{"formula": "ilmenite-type LiNbO3", "sg": "R-3", "case": "no spin", "xc": "r²SCAN+rVV10", "calculated smallest valence-to-conduction band separation at the same k-point [eV]": 4.40, "measured": "LiNbO3 (R3c): smallest direct gap 4.12 eV (optical absorption)"}
{"formula": "ordered CdTe0.8S0.2", "sg": "R3m", "xc": "HSE06", "calculated smallest valence-to-conduction band separation at the same k-point [eV]": 1.13}
{"formula": "Al5N3O3", "sg": "Pmm2", "xc": "HSE06", "calculated smallest valence-to-conduction band separation at the same k-point [eV]": 5.18}
{"formula": "BaMg(CO3)2 (barium magnesium carbonate)", "sg": "R-3c", "xc": "HSE06", "calculated smallest valence-to-conduction band separation at the same k-point [eV]": 6.37, "bandgap calculated with spin–orbit coupling (SOC) [eV]": 6.38, "ρ [g/cm³]": 3.78, "energy relative to the most stable decomposition products [meV per atom]": 1, "measured": "BaMg(CO3)2 (norsethite, R32): density 3.838 g/cm³ (298 K, X-ray)"}
{"formula": "N4Na6W", "sg": "P4_2/nmc", "xc": "HSE06", "calculated smallest valence-to-conduction band separation at the same k-point [eV]": 2.46}
{"formula": "CdNb2O6", "sg": "Pbcn", "xc": "HSE06", "calculated smallest valence-to-conduction band separation at the same k-point [eV]": 5.19}
{"formula": "ordered Ba0.2Sr0.8O", "sg": "R-3m", "xc": "HSE06", "calculated smallest valence-to-conduction band separation at the same k-point [eV]": 4.23, "bandgap calculated with spin–orbit coupling (SOC) [eV]": 4.18}
{"formula": "YSGG (yttrium scandium gallium garnet)", "xc": "HSE06", "calculated smallest valence-to-conduction band separation at the same k-point [eV]": 5.52, "ρ [g/cm³]": 5.19, "energy relative to the most stable decomposition products [meV per atom]": -23, "measured": "density 5.2 g/cm³ (garnet, single crystal, undoped)"}
{"formula": "Al7BiGe8O28", "sg": "P1", "xc": "HSE06", "calculated smallest valence-to-conduction band separation at the same k-point [eV]": 5.43, "bandgap calculated with spin–orbit coupling (SOC) [eV]": 5.08, "ρ [g/cm³]": 4.59, "energy relative to the most stable decomposition products [meV per atom]": 47}
{"formula": "PSe2", "sg": "C2", "xc": "HSE06", "calculated smallest valence-to-conduction band separation at the same k-point [eV]": 1.97}
{"formula": "CuIn3P2Te2", "sg": "P-4m2", "xc": "HSE06", "calculated smallest valence-to-conduction band separation at the same k-point [eV]": 0.75}
{"formula": "TlAuCl4", "sg": "C2/c", "xc": "HSE06", "calculated smallest valence-to-conduction band separation at the same k-point [eV]": 2.46, "bandgap calculated with spin–orbit coupling (SOC) [eV]": 2.50}
{"formula": "LaO6PtSb", "sg": "P312", "xc": "HSE06", "calculated smallest valence-to-conduction band separation at the same k-point [eV]": 4.28}
{"formula": "Ca6O8Pb", "sg": "Fm-3m", "xc": "HSE06", "calculated smallest valence-to-conduction band separation at the same k-point [eV]": 3.45}
{"formula": "O16Sr2Zr7", "sg": "R-3", "xc": "HSE06", "calculated smallest valence-to-conduction band separation at the same k-point [eV]": 5.83}
{"formula": "As4Si2Sr3", "sg": "C2/c", "xc": "HSE06", "calculated smallest valence-to-conduction band separation at the same k-point [eV]": 1.49}